DFT results

PW91 predicts that zinc-blende gallium bismuthide (F-43m) has a calculated band gap of 0.0 eV. AM05 predicts that trigonal Fe3 Ni2 Pd4 Si3 (P-3m1) has a calculated band gap of 0.0 eV. PBEsol gives monoclinic N5 Nb4 Ta1 (Cm) (ε_biax = +1.5% in the (001) plane) a calculated band gap of 0.0 eV. HSE06@PBE gives spinel MgRh2O4 (Fd-3m) (remark: doubtful: the step to a band edge, which was taken from another method's bands, may not hold here) a calculated band gap of 3.0 eV. When Mo2Se3Te (alloy, P63/mmc) is measured, the optical gap is 1.42 eV (1 layer, photoluminescence peak). GW (G0W0 from PBE) gives Mo2Se3Te (P3m1) a calculated band gap of 1.0 eV. HSE06@PBE predicts that trigonal As4 B1 Y3 (P3m1) (at a pressure of 8 GPa) has a calculated band gap of 0.9 eV. HSE06@PBE predicts that TeI2 (P42/mnm) (at 1 GPa) has a calculated band gap of 0.7 eV. r²SCAN+rVV10 predicts that trigonal Al1 Ba1 H1 Si1 (P3m1) has a calculated band gap of 0.9 eV. PBEsol predicts that rhombohedral Ge1 Se1 Sn4 Te4 (R3m) (ε_biax = -1.2% in the (0001) plane) has a calculated band gap of 0.0 eV. PBEsol predicts that monoclinic Ni6 Pt1 Ru1 Si8 (Pm) has a calculated band gap of 0.0 eV. PBE+D3(BJ) predicts that In7GaAs6Sb2 (Pm) (+1.6% biaxial strain in the (100) plane) has a calculated band gap of 0.0 eV. PBE+D3(BJ) gives orthorhombic calcium carbonate (CaCO3) (Pnma) (under biaxial strain of +2% in the (010) plane, other dimensions fixed) a calculated band gap of 4.7 eV. Experimentally, unstrained ZnSe (cubic, F-43m) has a band gap of 2.8 eV. PBEsol predicts that zinc selenide (ZnSe) (ε_biax = -0.75% in the (110) plane) has a calculated band gap of 1.2 eV. HSE06@PBE gives triclinic Bi3 O7 P1 (P-1) (constrained to the Bi3SbO7 lattice) a calculated band gap of 3.8 eV. HSE06 gives trigonal Cl6 Cs1 Ti1 Tl1 (P3m1) a calculated band gap of 3.4 eV. HSE06@PBE gives monoclinic Ge3 S1 Se1 Te1 (Cm) (+1.6% uniaxial strain parallel to [001]) a calculated band gap of 0.3 eV. PBE predicts that tetragonal Al2 Co2 Ti1 (I4mm) (uniaxially strained by +2% along [100], zero transverse strain) has a calculated band gap of 0.0 eV. As measured, unstrained CdS (sphalerite, F-43m) has a band gap of 2.42 eV (298 K). HSE06@PBE predicts that zinc-blende CdS (F-43m) (+3% biaxial strain in the (111) plane) has a calculated band gap of 1.7 eV. PBE gives In2GeSiO7 (Cm) (-0.75% biaxial strain in the (100) plane) a calculated band gap of 2.3 eV. PBE gives tetragonal Au1 Mn2 Zn1 (P4/mmm) (+2.25% uniaxial strain parallel to [110]) (remark: not the ground state) a calculated band gap of 0.0 eV. PBE+D3(BJ) predicts that I-gold(I) bromide (I4_1/amd) has a calculated band gap of 1.7 eV. HSE06 gives tetragonal Ge1 Pb1 Si14 (P-42m) (uniaxially strained by +1.6% along [001], zero transverse strain) a calculated band gap of 0.6 eV. optB88-vdW gives orthorhombic Hf1 O8 Si2 Zr1 (Pmmm) a calculated band gap of 2.0 eV. PBEsol gives LuCrO3 (Pnma) (+1% biaxial strain in the (001) plane) (remark: not the ground state) a calculated band gap of 1.1 eV. HSE06 predicts that CsMnI3 (P63/mmc) (+3% biaxial strain in the (0001) plane) (remark: doubtful: the k-points may have missed a band edge, or a crossing of bands) has a calculated band gap of 4.0 eV. r2SCAN predicts that TiAl2 (Cmmm) (-1.5% biaxial strain in the (001) plane) has a calculated band gap of 0.0 eV. HSE06@PBE gives trigonal Pt2 S3 Se1 (P3m1) a calculated band gap of 0.8 eV. PBE+D3(BJ) gives trigonal Hf1 S6 Sn1 Zr1 (P3m1) (ε_biax = +1.5% in the (0001) plane) a calculated band gap of 0.8 eV. r2SCAN predicts that tetragonal C2 Nb1 Ta1 (P4/mmm) (+1.5% uniaxial strain parallel to [110]) has a calculated band gap of 0.0 eV. revTPSS gives tetragonal Cd1 Pb3 S2 Te2 (P4/mmm) a calculated band gap of 0.0 eV. LDA gives tetragonal Mo1 O12 W3 (P4/mmm) (at a pressure of 6 GPa) a calculated band gap of 0.2 eV. HSE06 predicts that monoclinic O6 Ti2 Zr1 (C2) has a calculated band gap of 5.4 eV.